First-principles data

CuBeGaSeS2 (space group Cc)
functional: r²SCAN+rVV10
ΔE_f: -0.78 eV atom⁻¹

CdAs2 (space group I4122), (100)-oriented surface
functional: r²SCAN+rVV10
surface energy γ: 0.69 J/m²

OsSbP (space group Pmn21)
functional: DFT (r2SCAN)
calculated band gap: 0.53 eV

ScMnP (space group Pnma)
functional: DFT (r2SCAN)
ΔE_f: -1.10 eV atom⁻¹

RhCdIn (space group Fddd)
functional: DFT (r2SCAN)
mean atomic volume: 20.0 Å³/atom

ScNbFe3Ni (space group R3m)
functional: DFT (r2SCAN)
G: 77 GPa
modulus of elasticity in tension: 197 GPa

Heusler Ni2TiGa, (211)-oriented surface, spin-unpolarized
functional: DFT (r2SCAN)
work function: 4.09 eV

Li2MnO2 (space group Ibca)
functional: r²SCAN+U
mean atomic volume: 10.3 Å³/atom
measured: Li2MnO2 (P-3m1): volume = 9.38 Å³/atom (diffraction)

SrPdC4 (space group P6/mmm)
functional: DFT (r2SCAN)
net spin moment: 0.00 μB per atom

Bi2TiTeO8 (space group P-1)
functional: DFT (r2SCAN)
net spin moment: 0.00 μB per atom

LiCoAl2 (space group P4/mmm)
functional: DFT (r2SCAN)
ΔE_f: -0.33 eV atom⁻¹

Y2O2Te (space group I4/mmm)
functional: G₀W₀@r²SCAN (with r²SCAN's spin-orbit coupling added)
minimum vertical band gap from one-shot GW with spin-orbit coupling: 3.39 eV
lowest direct bandgap relative to the fundamental bandgap (one-shot GW with spin-orbit interaction): 1.14 eV